WMo (No. 67), ε_biax = -0.8% in the (001) plane
functional: LDA
average volume per atom: 15.2 Å^3/atom

LiBiTi2O6 (R3)
functional: r2SCAN
length of lattice vector a: 5.383 Å
unit-cell parameter c: 13.68 Å
ρ: 5.914 g/cc
mean nearest-neighbour distance: 1.931 Å
longest center-to-vertex distance in the Bi coordination polyhedron: 2.405 Å

LiC (No. 71), ε_biax = +2% in the (010) plane
functional: PBEsol+D3(BJ)
average electron effective mass: 0.56 m0

Co (No. 225), ε_biax = +1% in the (110) plane
functional: MEAM (force field)
ΔE vs. the undeformed cell: 2.399 meV atom⁻¹
average of the two in-plane principal stresses (tension taken as positive): 3.441 GPa

spinel CdIn₂O₄, +2.4% biaxial strain parallel to (001), zero out-of-plane strain
functional: AM05
remark: doubtful
hole effective mass (harmonic mean over directions): 3.342 m0

AlB2-type LuB2 (P6/mmm), -0.5% biaxial strain in the (0001) plane
functional: AM05
density of electronic states g(E) within roughly 0.2 eV on either side of the Fermi level: 0.298 states/eV per atom
avg. Fermi velocity v_F: 6.883 10⁵ m/s

Co₂Ni₁₁In₉ (No. 12)
functional: PBE
magnetic moment: 0.00 μB per atom

In2PAs (P3m1)
functional: HSEsol
theoretical band gap: 0.65 eV

ZrVN₂ (No. 123)
functional: LDA
density of electronic states g(E) within roughly 0.2 eV on either side of the Fermi level: 0.767 states/eV per atom
avg. Fermi velocity v_F: 4.367 10⁵ m/s

GeTe (F-43m)
functional: PBEsol
remark: doubtful: it includes the strain energy of another functional's geometry
ΔE relative to the B1 phase: 361.3 meV atom⁻¹

Pt (No. 225)
functional: PBE
average volume per atom: 15.7 Å^3/atom
experiment: volume 15.08 Å³/atom (diffraction)

Ga₄Te₃Se (No. 156), ε_biax = +0.75% in the (0001) plane
functional: PBE+D3(BJ)
remark: doubtful: the gap is so narrow that the bands may be inverted
average electron effective mass: 0.09 m0